Simulation summary

We ran PET-OMat-S (machine-learned potential) on As1 Br5 Cs2 (I4mm) and found that its bulk modulus is 7 GPa.

When unstrained Ni1 Se2 (Pa-3) is measured, the volume is 17.67 Å³/atom (diffraction). When Ni1 Se2 (P-3m1) (biaxial ε∥ = -1.2%, (0001) plane) is calculated with rVV10, the volume is 18.8 Å³ per atom.

When As1 Nb2 P3 Ta2 (Cm) is calculated with PET-OMat-S (machine-learned potential), the volume is 16.5 Å³ per atom.

We ran r2SCAN-L on Al1 Mo1 (Cmcm) and found that its volume is 15.1 Å³ per atom.

When Co1 Si1 Ta1 (F-43m) is calculated with HSE06, the volume is 14.4 Å³ per atom.

We ran PET-OMat-S (machine-learned potential) on ZrHf2Mo (P4/mmm) and found that its formation energy is 0.01 eV per atom.

We ran vdW-DF3-opt1 on Al2Si (P4/nmm) and found that its computed band gap is 0.00 eV.

We ran PBEsol on C1 In1 Ti1 V1 (P-6m2) and found that its lowest optical phonon at the zone centre (negative if imaginary) is 67.95 cm⁻¹, its resistivity from phonons at 300 K (in the basal plane) is 34.51 μΩ cm, its resistivity from phonons at 300 K (along c) is 70.59 μΩ cm, its electron-phonon coupling constant λ is 0.248 and its electrons' mean free path at 300 K is 7.206 nm.

When Al3 B2 P3 Sb2 (R3m) is calculated with AM05, the density of states within about 0.2 eV of the Fermi level is 0.134 states/eV per atom.

In experiments on unstrained Cu2ZnGeS4 (I-4), the band gap is 2.11 eV (10 K, optical transmission). We ran PBEsol on kesterite Cu2ZnGeS4 ((110) biaxial strain, ε∥ = +3%, ε⊥ = 0) and found that its computed band gap is 0.38 eV.

When Al2 Se2 Te1 (I41md) (at 2 gigapascals) is calculated with r2SCAN, the volume is 27.0 Å³ per atom.

When In1 Se4 Ta1 (P2/c) (under uniaxial strain of +2% in the [100] direction) is calculated with HSE06, the computed smallest direct gap is 0.671 eV.

When Be2 Ge1 P4 Sn1 (I-4) is calculated with r2SCAN, the density is 3.707 g/cm³, the mean distance to the nearest neighbour is 2.240 Å, the lattice constant a is 5.296 Å, the lattice constant c is 10.64 Å and the mean distance from the Ge site to its 4 nearest neighbours is 2.345 Å.

We ran r2SCAN on Hg3 Mg1 Ni1 Rh1 (C2/m) (at 12 gigapascals) (remark: without LO-TO splitting) and found that its highest zone-center phonon frequency is 371 cm⁻¹.

When Se1 Te1 Ti1 (F-43m) is calculated with LDA, the volume is 23.3 Å³ per atom.

We ran vdW-DF2 on FrCs3CuBr3 (Amm2) (remark: doubtful) and found that its hole mass (harmonic mean over directions) is 2.357 m_e.